According to HSE12s, NiAs-type ScTe [P63/mmc] (-2.4% uniaxial strain along [11-20]) has a calculated band gap of 0.0 eV.

According to SCAN0, O4 Rb3 Sb1 [#44] has a calculated band gap of 5.0 eV.

At the HLE17 level, K2 Mo1 O4 [#227] (on the lattice of Ag2MoO4) shows a calculated band gap of 4.8 eV.

According to sX-LDA, Bi2 Fe1 O6 Sr1 [#146] (spins up-up-down) has a calculated band gap of 0.8 eV.

At the HSE06 level, Cd1 Ti2 [#194] shows a calculated band gap of 0.0 eV.

According to r2SCAN+D3(BJ)-ATM+SOC, Al1 Ba3 Ge1 Sn2 [#44] has a calculated band gap of 0.0 eV.

At the r2SCAN level, CaSnO3 [R-3] shows a calculated band gap of 3.7 eV. When it is measured, the band gap is 4.4 eV (powder, optical absorption).

At the r2SCAN level, Lu2 Ni1 O6 V1 [#148] (on the lattice of La2VNiO6) shows a calculated band gap of 0.5 eV.

At the HSE06 level, F6 Rb1 Ta1 [#166] shows a calculated band gap of 8.5 eV.

At the HSE06 level, anti-CdI2-type Ta<sub>2</sub>C (-1.5% biaxial strain in the (10-10) plane) shows a calculated band gap of 0.0 eV. Measurements on unstrained Ta2C (P-3m1) find a band gap of 0 eV (a metal, no gap).

According to HSE06+D3, C12Cl8N4S2 [C2/m] has a calculated band gap of 1.1 eV.

At the MS1 level, Co1 Ge2 Pt2 Ti1 [#187] shows a calculated band gap of 0.0 eV.

According to WC, CsPbBr3 [P4/mbm] (-3% uniaxial strain along [100]) has a calculated band gap of 1.8 eV.

According to HSE06, Rh1 Ru1 Ti1 Tl1 [#216] (on the lattice of TiRuRhAl) has a calculated band gap of 0.0 eV.

According to HSE06@PBE, InBN2 [R3m] has a calculated band gap of 1.9 eV.

According to WC, O6 Pb3 Se1 [#148] (on the lattice of Ba3SeO6) has a calculated band gap of 0.3 eV.